Simulation summary

Task: estimate the DFT (PBEsol) result for NbMnRuGa (F$\bar{4}$3m).
Answer: C$_{12}$ 183.5 GPa, C$_{44}$ 117.9 GPa, maximum spin magnetic moment on a single atom 0.935 Bohr magnetons, magnetocrystalline anisotropy energy (positive for an easy axis) 0.000 meV atom⁻¹, K$_{u}$ 0.000 MJ/m³ and orbital contribution to the magnetic moment of the most magnetic element 0.039 Bohr magnetons

Task: estimate the LDA (VWN) result for RbPrSe$_{2}$ (R$\bar{3}$m).
Answer: calculated band gap 0.0 eV

Q: What does PET-OMAD-S (machine-learned potential) give for In$_{3}$As$_{2}$Sb (Immm)?
A: The volume is 24 Å3/atom.

Task: estimate the HSE06 hybrid DFT result for HfVSe$_{3}$Te (Pm).
Answer: net magnetic moment μ 0.2 μB per atom

Q: What does DFT (PBEsol) give for MnFeSn (Pnma) (under biaxial strain of -1.2% in the (001) plane)?
A: The maximum first-shell bond length around manganese is 2.734 Å and the out-of-plane strain normal to (001) is 0.777 %.

Q: What does rVV10 give for Co$_{5}$CuAl$_{4}$ (P4/mmm)?
A: The DOS within ~0.2 eV of E$_{F}$ is 0.688 states/eV per atom, the spin polarisation near the Fermi level is -35.73 % and the maximum spin magnetic moment on a single atom is 0.408 Bohr magnetons.

Q: What does DFT (PBEsol) give for Rb$_{2}$PbHfSe$_{4}$ (P2/m)?
A: The directionally averaged hole effective mass (harmonic mean) is 0.344 m₀, the G$_{H}$ is 22.54 GPa, the Hill-averaged Young's modulus is 56.44 GPa, the Poisson's ratio (Voigt–Reuss–Hill average) is 0.252 and the polycrystalline longitudinal sound velocity is 3.328 km s⁻¹.

Q: What does MACE-MPA-0 (machine-learned potential) give for Cs$_{5}$AuAs$_{2}$ (R$\bar{3}$m)?
A: The incompressibility is 16 GPa.

Q: What does DFT (PBEsol) give for La$_{2}$SbTe (Fd$\bar{3}$m)?
A: The ρ$_{calc}$ is 6.597 g/cm³, the mean NN distance is 3.199 Å, the lattice constant a is 12.85 Å and the ⟨d$_{NN}$⟩ (La site, 6-fold coordination) is 3.213 Å.

Q: What does DFT-LDA give for C10H8N6 (P21) (at 1 GPa)?
A: The volume is 9 Å3/atom.
In experiments on C10H8N6 (P21) at ambient pressure, the volume is 10.59 Å³/atom (172 K, diffraction).

Q: What does DFT (PBEsol) give for FeGaIn (Pmmm) (remark: doubtful)?
A: The net magnetic moment μ is 0.0 μB per atom.

Q: What does r2SCAN+SOC give for LaRuFeSi2 (I-4m2)?
A: The DOS within ~0.2 eV of E$_{F}$ is 0.506 states/eV per atom.

Q: What does rev-vdW-DF2 give for AgC$_{4}$N$_{3}$ (silver(I) tricyanomethanide) (Ima2) (at a pressure of 4 GPa) (remark: doubtful)?
A: The conduction-band effective mass is 2.63 m₀.

Task: estimate the rSCAN result for FeRu$_{7}$ (Fm$\bar{3}$m).
Answer: net magnetic moment μ 0.3 μB per atom

Q: What does DFT-LDA give for Cs$_{3}$RhClF$_{5}$ (Cm)?
A: The calculated band gap is 1.8 eV.

Task: estimate the HSE06 hybrid DFT result for FeCo3Pt (P21/m) (at 12 GPa).
Answer: DOS within ~0.2 eV of E$_{F}$ 0.264 states/eV per atom and maximum spin magnetic moment on a single atom 3.362 Bohr magnetons